Calculated properties

r²SCAN gives trigonal BiRhGeO6 [P-31c, no. 163] an elastic shear modulus of 70.4 GPa, an elastic modulus of 179 GPa, a ν of 0.27, a density ρ of 7.31 g cm⁻³, an inverse volume compressibility of 122 GPa and a universal anisotropy index A^U of 0.82.
r²SCAN predicts that tetragonal MnPd2Pt5 [I4/mmm, no. 139] has an elastic shear modulus of 76.3 GPa, an elastic modulus of 206 GPa, a ν of 0.35, a density ρ of 17.2 g cm⁻³, an inverse volume compressibility of 224 GPa and a universal anisotropy index A^U of 0.55.
r²SCAN gives monoclinic Mg2Ni3Al9 [C2/c, no. 15] an elastic shear modulus of 52.6 GPa, an elastic modulus of 136 GPa, a ν of 0.29, a density ρ of 3.72 g cm⁻³, an inverse volume compressibility of 107 GPa and a universal anisotropy index A^U of 0.52.
r²SCAN gives WMo2 [Fmmm] an elastic shear modulus of 139 GPa, an elastic modulus of 359 GPa, a ν of 0.29, a density ρ of 13.2 g cm⁻³, an inverse volume compressibility of 288 GPa and a universal anisotropy index A^U of 0.14.
r²SCAN gives tetragonal Au2NiAl [P4mm, no. 99] an elastic shear modulus of 33.4 GPa, an elastic modulus of 93.7 GPa, a ν of 0.40, a density ρ of 13.5 g cm⁻³, an inverse volume compressibility of 160 GPa and a universal anisotropy index A^U of 3.6.
r2SCAN+U predicts that perovskite cerium scandate has an elastic shear modulus of 85.3 GPa, an elastic modulus of 219 GPa, a ν of 0.28, a density ρ of 5.89 g cm⁻³, an inverse volume compressibility of 169 GPa and a universal anisotropy index A^U of 0.05. In experiments on it, the bulk modulus is 177 GPa (orthorhombic perovskite, 300 K, synchrotron powder XRD).
r²SCAN gives tetragonal Y5Pd2As [I4/mcm, no. 140] an elastic shear modulus of 21.3 GPa, an elastic modulus of 58.3 GPa, a ν of 0.37, a density ρ of 6.19 g cm⁻³, an inverse volume compressibility of 71.4 GPa and a universal anisotropy index A^U of 5.1.
r²SCAN predicts that cubic LaAu3 [Fm-3m, no. 225] has an elastic shear modulus of 2.7 GPa, an elastic modulus of 8.0 GPa, a ν of 0.49, a density ρ of 13.5 g cm⁻³, an inverse volume compressibility of 90.8 GPa and a universal anisotropy index A^U of 4.6.
r²SCAN gives SrCuF6 [R-3m] an elastic shear modulus of 18.7 GPa, an elastic modulus of 51.4 GPa, a ν of 0.37, a density ρ of 4.49 g cm⁻³, an inverse volume compressibility of 65.7 GPa and a universal anisotropy index A^U of 3.7.
r²SCAN gives tetragonal LaNiIn5 [P4/mmm, no. 123] an elastic shear modulus of 30.9 GPa, an elastic modulus of 80.2 GPa, a ν of 0.30, a density ρ of 7.72 g cm⁻³, an inverse volume compressibility of 65.9 GPa and a universal anisotropy index A^U of 0.48.
r²SCAN gives orthorhombic La3Ir3Si7 [Amm2, no. 38] an elastic shear modulus of 62.9 GPa, an elastic modulus of 163 GPa, a ν of 0.29, a density ρ of 8.03 g cm⁻³, an inverse volume compressibility of 130 GPa and a universal anisotropy index A^U of 0.05.
r²SCAN gives SrRhIrGe2 [P4/nmm] an elastic shear modulus of 40.8 GPa, an elastic modulus of 111 GPa, a ν of 0.36, a density ρ of 9.34 g cm⁻³, an inverse volume compressibility of 128 GPa and a universal anisotropy index A^U of 0.29.
r²SCAN gives monoclinic Rh2GaAl8 [C2/m, no. 12] an elastic shear modulus of 63.5 GPa, an elastic modulus of 163 GPa, a ν of 0.28, a density ρ of 4.81 g cm⁻³, an inverse volume compressibility of 122 GPa and a universal anisotropy index A^U of 0.28.
r²SCAN gives Tm2RuB6 [Pbam] an elastic shear modulus of 202 GPa, an elastic modulus of 463 GPa, a ν of 0.15, a density ρ of 9.00 g cm⁻³, an inverse volume compressibility of 218 GPa and a universal anisotropy index A^U of 0.04.
r²SCAN predicts that monoclinic La3Pt4Cu2 [C2/m, no. 12] has an elastic shear modulus of 18.5 GPa, an elastic modulus of 52.2 GPa, a ν of 0.41, a density ρ of 11.2 g cm⁻³, an inverse volume compressibility of 95.5 GPa and a universal anisotropy index A^U of 2.2.
r²SCAN predicts that Co5IrGa6 [Cmmm] has an elastic shear modulus of 81.8 GPa, an elastic modulus of 215 GPa, a ν of 0.31, a density ρ of 10.3 g cm⁻³, an inverse volume compressibility of 189 GPa and a universal anisotropy index A^U of 0.87.